| compound | symmetry | system | theory | remark | result | observed |
|---|---|---|---|---|---|---|
| ordered Co2Ti0.5Zr0.5Si2 | C2/m | - | optB86b-vdW | doubtful: it includes the strain energy of another functional's geometry | enthalpy of formation -0.72 eV/atom | - |
| HoNi3Ge7 | R-3c | - | GGA-PBE | - | volume 16.2 A^3/atom | - |
| TaZrCu | I4mm | - | MACE-MPA-0 (machine-learned potential) | without LO-TO splitting | highest-frequency Γ mode without LO–TO splitting 157 1/cm | - |
| WMoO6 | - | sheet, +1.6% biaxial strain in its plane | GGA-PBEsol | doubtful | valence band maximum below the vacuum level 8.29 eV | - |
| YLuSi2O7 | C2 | - | r2SCAN meta-GGA | - | unit-cell parameter a 6.829 angstrom; b 8.915 angstrom; c 4.733 angstrom; D_calc 5.088 g/cm³; mean nearest-neighbour (NN) spacing 1.737 angstrom | - |
| WMoS2Se2 | Pm | -0.5% biaxial strain in the (001) plane | PBE+D3(BJ) | - | volume 18.5 A^3/atom | - |
| Sr2SnRuO6 | I4/m | - | AM05 | - | near-Fermi-level density of states (DOS, window half-width ≈ 0.2 eV) 0.436 states/eV per atom; spin polarization near the Fermi level -98.24 %; maximum site-projected spin moment 1.032 μ_B | - |
| BeGeAs2 | P3m1 | - | GGA-PBE | - | near-Fermi-level density of states (DOS, window half-width ≈ 0.2 eV) 0.067 states/eV per atom | - |
| ordered Hf0.25Zr0.5Ti0.25Se2 | P2/m | - | rev-vdW-DF2 | - | calculated band gap E_g 0.00 eV | - |
| CuAlBr4 | Cmmm | - | PBEsol0 | - | calculated smallest valence-to-conduction band gap at the same k-point 2.021 eV | CuAlBr4 (P-42c): optical gap = 4.39 eV (powder, diffuse reflectance onset) |
| Be2ScN2Cl | P-6m2 | - | HSE06 hybrid DFT | - | calculated band gap E_g 1.31 eV | - |
| VGa3 | Pm-3n | - | rSCAN | not the ground state | near-Fermi-level density of states (DOS, window half-width ≈ 0.2 eV) 0.549 states/eV per atom; spin polarization near the Fermi level 15.00 %; maximum site-projected spin moment 2.466 μ_B | - |
| YLuO3 | P3m1 | P3m1-ordered, unlike-pair fraction 17% | MACE-MPA-0 (machine-learned potential) | - | volume 13.3 A^3/atom | - |
| CdZnSnO4 | Pmc21 | at 16 GPa | GGA-PBE | doubtful | harmonic average of the effective mass of holes over crystal directions 2.277 m0 | - |
| NbSiO4 | P2 | - | r2SCAN meta-GGA | - | near-Fermi-level density of states (DOS, window half-width ≈ 0.4 eV) 0.304 states/eV per atom | - |
| MnS | P63mc | at 2 GPa | GGA-PBEsol | doubtful | volume 12.6 A^3/atom | MnS (F-43m) at ambient pressure: volume = 21.95 Å³/atom (diffraction) |
| ordered In0.375Ga0.625Te0.125Se0.875 | Cm | - | PBE+D3 | - | harmonic average of the effective mass of holes over crystal directions 0.150 m0 | - |
| Nb3Mo3CoAg | R3 | +1.5% equibiaxial strain in (0001) | GGA-PBE | - | near-Fermi-level density of states (DOS, window half-width ≈ 0.2 eV) 1.154 states/eV per atom; spin polarization near the Fermi level 9.98 %; maximum site-projected spin moment 0.990 μ_B; energy difference ΔE with respect to the unstrained lattice 4.950 meV per atom; mean biaxial stress (tension positive) 3.378 GPa | - |
| ordered Cd0.25Zn0.75O | P1 | P1-ordered, unlike-pair fraction 42% | GGA-PBEsol | - | calculated band gap E_g 0.25 eV | Cd0.25Zn0.75O (alloy, P63mc): band gap = 2.46 eV (film, near-band-edge luminescence) |
| Be3HgO4 | I-42m | - | MACE-MPA-0 (machine-learned potential) | - | c44 84.68 GPa; Voigt-Reuss-Hill Poisson ratio ν_VRH 0.304; v_L (polycrystal) 6.100 km/s; speed of sound (shear waves, polycrystal) 3.234 km/s; Debye temperature derived from elastic moduli 512.8 K | - |
| Sr2RuTiO6 | P4/mmm | at 8 GPa | GGA-PBE | doubtful | near-Fermi-level density of states (DOS, window half-width ≈ 0.2 eV) 0.332 states/eV per atom; spin polarization near the Fermi level 20.90 %; maximum site-projected spin moment 0.453 μ_B | - |
| CuS2 | P63/mmc | - | PET-OMat-S (machine-learned potential) | doubtful: it includes the strain energy of another functional's geometry | enthalpy of formation 0.15 eV/atom | - |
| ordered PtPdGe0.5Sn0.5 | Pmmm | - | DFT-LDA | doubtful: it includes the strain energy of another functional's geometry | enthalpy of formation -0.33 eV/atom | - |
| Ga5P2As2Sb | I-4m2 | +3.6% biaxial strain in the (001) plane | GGA-PBEsol | doubtful: the gap is so narrow that the bands may be inverted | harmonic average of the effective mass of holes over crystal directions 0.051 m0 | - |